tetragonal V$_8$Co (I4/mmm) / DFT-r2SCAN / N(E) within ~0.2 eV of E$_F$: 1.105 states/eV per atom
V6WSi (Pm-3) / SevenNet-0 (machine-learned potential) / V/N: 13.8 Å3/atom
tetragonal ErPSe$_4$ (I4$_1$/amd) / MACE-MPA-0 (machine-learned potential) (remark: doubtful: it relaxed to a cell whose proportions differ from the given one's by over 8%; without LO-TO splitting) / top zone-centre optical mode: 355 cm⁻¹
rhombohedral La$_2$CoCuO$_6$ (R-3) / PET-OMat-S (machine-learned potential) / G$_H$: 57.60 GPa / VRH Young's modulus: 152.4 GPa / C11: 222.4 GPa / C12: 116.2 GPa / C13: 93.14 GPa / C33: 245.0 GPa
α-gallium oxide, +2.4% biaxial strain parallel to (10-10) / DFT-HSE06 / V/N: 10.0 Å3/atom [experimental value: unstrained Ga2O3 (C2/m): volume = 10.44 Å³/atom (273 K, diffraction)]
monoclinic C$_{14}$H$_{18}$Au$_2$Cl$_4$N$_2$ (C2/m), +1.5% biaxial strain parallel to (001) / rVV10 (remark: doubtful) / m$_e$*: 1.19 m0
UFeSn (P-62m) / DFT (LDA) (remark: doubtful) / N(E) within ~0.2 eV of E$_F$: 1.597 states/eV per atom / near-E$_F$ spin polarization: 75.92 % / maximum atom-resolved spin moment: 1.431 μB
tetragonal PbHgZnTe$_3$ (I4mm), at 2 GPa / DFT-r2SCAN / calculated band-gap energy: 0.00 eV
rhombohedral BaB$_2$GeO$_6$ (R-3) / DFT (LDA) (remark: doubtful) / harmonic mean of the directional hole effective masses: 2.256 m0
Pt2GeSi2 (P63/mmc), on the lattice of Pt2SnSi2 / BEEF-vdW / N(E) within ~0.2 eV of E$_F$: 0.426 states/eV per atom
Na3CrH6 (C2/m), -1.5% biaxial strain in the (001) plane, other dimensions held / DFT-HSE06 / maximum atom-resolved spin moment: 2.980 μB / 50th-percentile optical transition energy: 7.885 eV / energy relative to the unstrained structure: 1.472 meV atom⁻¹ / ⟨σ$_∥$⟩ (tension positive): -1.249 GPa
L21 Ni$_2$FeAl / AM05 / N(E) within ~0.2 eV of E$_F$: 1.054 states/eV per atom / ⟨v$_F$⟩: 2.707 10⁵ m/s / near-E$_F$ spin polarization: -58.23 % / maximum atom-resolved spin moment: 2.699 μB
CoPd2CuSn4 (P3m1), on the lattice of CoAu2CuSn4 / HISS / N(E) within ~0.2 eV of E$_F$: 0.427 states/eV per atom
rhombohedral In$_3$GaSe$_4$ (R3m), -1% biaxial strain parallel to (0001) / HSE06+D3 / unit-cell edge length a: 3.914 Å / unit cell dimension c: 52.04 Å / density: 5.268 g/cc / avg. NN distance r$_{NN}$: 2.588 Å / shortest In–neighbor distance in the first coordination shell: 2.613 Å / longest In bond length in the first coordination shell: 2.785 Å
tetragonal CdPbAs$_2$ (I-42d), lattice parameters set to CdGeAs$_2$ values / DFT-r2SCAN / avg. NN distance r$_{NN}$: 2.525 Å / average nearest-neighbor distance at the 4-coordinate Pb site: 2.580 Å
orthorhombic IrCo$_2$RuSi$_4$ (Pmmm), at 15 GPa / SevenNet-l3i5 (machine-learned potential) (remark: doubtful: it relaxed to a cell whose proportions differ from the given one's by over 8%) / V/N: 11.6 Å3/atom